Calculated properties

When CsCl-type LiAg [Pm3̄m] is calculated with PBEsol, the cell volume per atom is 15.0 Å³ per atom. As measured, it has a volume of 15.90 Å³/atom (diffraction). When ordered W₀.₅Mo₀.₅Si₂ [Cmme] is calculated with PBEsol, the cell volume per atom is 13.3 Å³ per atom.